Simulation summary

According to WC, Sn₂ZnH₆ in I4/mmm, tetragonal has a calculated bandgap energy of 0.00 eV.

According to PBE, Li₂TaNbO₆ in R-3, rhombohedral has a lowest Γ-point phonon frequency excluding acoustic modes (imaginary reported as negative) of -113.8 cm^-1, an average ε∞ of 5.875, an orientationally averaged refractive index in the long-wavelength limit of 2.424 and a birefringence n∥ − n⊥ relative to the optic axis of 0.111.

At the PBE+D3(BJ) level, Cs₂CdTe₂O₆ in R-3m, rhombohedral shows a calculated direct gap Eg,dir of 3.608 eV.

According to PET-OMat-S (machine-learned potential), ordered Sn₀.₅Si₀.₅O₂ in P2₁, monoclinic (external pressure of 7.5 GPa) has a mean atomic volume of 12.0 Å3/atom.

According to HSE06@PBE, chalcopyrite AgGaSe₂ in I-42d, tetragonal (-2.4% biaxial strain parallel to (001)) has a calculated bandgap energy of 1.32 eV. In the lab, unstrained AgGaSe2 (I-42d) shows a band gap of 1.83 eV.

At the MACE-MPA-0 (machine-learned potential) level, HfCo6Ge6 in P6/mmm shows a mean atomic volume of 13.3 Å3/atom.

According to MACE-MPA-0+D3(BJ) (machine-learned potential), β-GaAlO₃ (+3.6% biaxial strain parallel to (010)) has a strain-induced change in total energy of 28.21 meV/atom and an avg. in-plane stress (+ = tension) of 11.75 GPa.

At the PBEsol level, a two-dimensional structure of NbWS₄ (ε_biax = +2% in plane) shows a mean density of states in a window of roughly ±0.2 eV centred on EF of 0.415 states/eV per atom, a strain-induced change in total energy of 11.44 meV/atom and an average in-plane stress σ2D (+ tensile, − compressive) of 3.035 N/m.

At the PBE level, InAlPSb in Pmm2 (on the lattice of InGaPSb) shows an average nearest-neighbor distance of 2.556 angstrom and an avg. NN distance at the Al site (4 neighbors) of 2.567 angstrom.

At the PBEsol level, PdSe2 in Pa-3 (-2.4% uniaxial strain along [110]) shows a calculated bandgap energy of 0.00 eV. In the lab, unstrained PdSe2 (layered pentagonal, Pbca) shows a band gap of 0.5 eV (optical transmission and reflection).

According to PBE+U, Bi₃MnWO₉ in P2₁, monoclinic has a maximum site-projected spin moment of 3.880 μ_B.

According to SevenNet-0+D3(BJ) (machine-learned potential), HfZrTi₂S₈ in Cmm2, orthorhombic has a formation energy from the elements of -1.41 eV/atom.